Computed values

compound	symmetry	system	functional	remark	result	lab value
Na2LiS3	Amm2	-	HSE06 hybrid DFT	-	calculated direct gap Eg,dir 2.768 eV	-
AgP2BiSe6	-	sheet, -3% biaxial strain in its plane	DFT (PBE)	doubtful	electron affinity (EA) 4.05 eV	-
rock-salt CdS	Fm-3m	-	r2SCAN meta-GGA	-	V/N 20.4 Å3/atom	CdS (F-43m): volume = 24.81 Å³/atom (diffraction)
Mg2Zn2TeSe3	R3m	-	PET-OMat-S (machine-learned potential)	-	ΔHf -0.85 eV/atom	-
diamond (carbon)	-	-2% biaxial strain in the (001) plane	AIREBO (force field)	-	V/N 5.4 Å3/atom	unstrained C (Fd-3m): volume = 5.67 Å³/atom (293 K, diffraction)
MgCd2S2Se	P3m1	-	PBE0	-	calculated band gap 3.25 eV	-
Fe6PtNi5	P4/mmm	+0.8% uniaxial strain along [110]	DFT (PBE)	-	mean lateral strain ε_lat -0.299 %	-
B2 PdCu	Pm-3m	-	r2SCAN meta-GGA	-	V/N 13.4 Å3/atom	volume = 13.34 Å³/atom (diffraction)